orthorhombic PdPtNi4Mn2 (Pmmm, orthorhombic), +1.5% equibiaxial strain in (001)
functional: HISS
net magnetic moment: 1.6 μB per atom

orthorhombic Al8Ni2AgCo3Ir2 (Amm2, orthorhombic), in the unit cell of Ir2AgPt3Ni2Al8
functional: r2SCAN meta-GGA
net magnetic moment: 0.3 μB per atom

TiMn2Se6 (P-3m1)
functional: r2SCAN+rVV10
net magnetic moment: 0.7 μB per atom

tetragonal ZnCoHfSc (P4mm, tetragonal), (110)-layered antiferromagnetic order
functional: DFT (PBEsol)
remark: doubtful
net magnetic moment: 0.0 μB per atom

Co3Sn2 (P4/mmm), on the lattice of Co3Ga2
functional: r2SCAN meta-GGA
remark: doubtful
net magnetic moment: 0.6 μB per atom

monoclinic Pd10MoV (C2/m, monoclinic)
functional: BEEF-vdW
net magnetic moment: 0.1 μB per atom

NaLi2MoO4 (P-42c)
functional: LAK
net magnetic moment: 0.1 μB per atom

orthorhombic calcium manganite (CaMnO3) (Cmcm, orthorhombic)
functional: LDA+U
net magnetic moment: 0.6 μB per atom

rhombohedral Cu5PtCo (R3m, rhombohedral), (0001)-plane biaxial strain: +2.4%, cell clamped out of plane
functional: r2SCAN meta-GGA
net magnetic moment: 0.3 μB per atom

tetragonal AlCo3Ti2 (P4/mmm, tetragonal), -2.25% equibiaxial strain in (001)
functional: DFT-LDA
remark: doubtful
net magnetic moment: 0.0 μB per atom

orthorhombic CdAl2Co4Mn (Pmmm, orthorhombic)
functional: PBEsol+SOC
net magnetic moment: 0.5 μB per atom

Fe4Co2PdNi (P4mm)
functional: r2SCAN meta-GGA
net magnetic moment: 2.1 μB per atom

tetragonal Co5Cr (P4/mmm, tetragonal)
functional: r2SCAN meta-GGA
net magnetic moment: 1.4 μB per atom

tetragonal Hf4Cr3 (I4/mmm, tetragonal)
functional: r2SCAN meta-GGA
net magnetic moment: 0.5 μB per atom

tetragonal Au3Mn2 (I4/mmm, tetragonal), +3% equibiaxial strain in (001)
functional: DFT (PBEsol)
net magnetic moment: 1.6 μB per atom

cubic In3Tm (Pm-3m, cubic)
functional: HISS
net magnetic moment: 0.3 μB per atom

rhombohedral MoPF6 (R-3, rhombohedral)
functional: r2SCAN50
net magnetic moment: 0.4 μB per atom

tetragonal Ni2AuCuCo (P4mm, tetragonal), +1.6% equibiaxial strain in (001)
functional: TM
net magnetic moment: 0.5 μB per atom

monoclinic PtNi2Co2Fe (Cm, monoclinic)
functional: OFR2
net magnetic moment: 1.3 μB per atom

Fe4Co4SiGe3 (Cc)
functional: HSE12s
remark: doubtful: the cells may be in different spin or electronic states, so their differences needn't come from the stated change
net magnetic moment: 1.5 μB per atom

monoclinic V2FeTeS5 (Cm, monoclinic)
functional: vdW-DF2
net magnetic moment: 0.2 μB per atom

trigonal MoCs2F6 (P-3m1, trigonal)
functional: vdW-DF2
net magnetic moment: 0.2 μB per atom

orthorhombic NiCo2Rh (Pmm2, orthorhombic), +1.5% equibiaxial strain in (001)
functional: r2SCAN meta-GGA
net magnetic moment: 1.3 μB per atom

tetragonal MnAg2Cl4 (I-4, tetragonal)
functional: TASK
net magnetic moment: 0.7 μB per atom

tetragonal Al4Fe5Cr (P4/mmm, tetragonal)
functional: MN15-L
remark: doubtful
net magnetic moment: 0.8 μB per atom

UBiTe (P4/nmm), +3% biaxial strain in the (001) plane, other dimensions held
functional: r2SCAN meta-GGA
net magnetic moment: 0.9 μB per atom
lab value: unstrained UBiTe (P4/nmm): saturation moment per atom 0.7333 μB (single crystal, along c, 2 K, VSM magnetisation against field)

tetragonal Zn2MnBa2As2O2 (I4/mmm, tetragonal), (110)-layered antiferromagnetic order
functional: WC
net magnetic moment: 0.0 μB per atom

trigonal AgNiB2Cl8 (P-3m1, trigonal)
functional: DFT (PBEsol)
net magnetic moment: 0.1 μB per atom

tetragonal TaVGe (I4/mmm, tetragonal), in the unit cell of HfTaGe
functional: r2SCAN meta-GGA
net magnetic moment: 0.7 μB per atom

rhombohedral CuAgCo2 (R-3m, rhombohedral), two-up, two-down spin sequence
functional: MS-B86bl
net magnetic moment: 0.0 μB per atom

cubic triiron aluminide (Fe3Al) (Fm-3m, cubic), [110] axis strained by +1.5%, remaining dimensions unchanged
functional: r2SCAN meta-GGA
net magnetic moment: 1.9 μB per atom
lab value: unstrained Fe3Al (Fm-3m): saturation moment per atom 1.3 μB

cubic Au3Cr (Pm-3m, cubic)
functional: r2SCAN meta-GGA
net magnetic moment: 1.2 μB per atom